hexagonal Zr₃N₄ (space group No. 176) / DFT-PBE / volume: 15.1 Å³ per atom [experiment: Zr3N4 (I-43d): volume = 10.94 Å³/atom (diffraction)]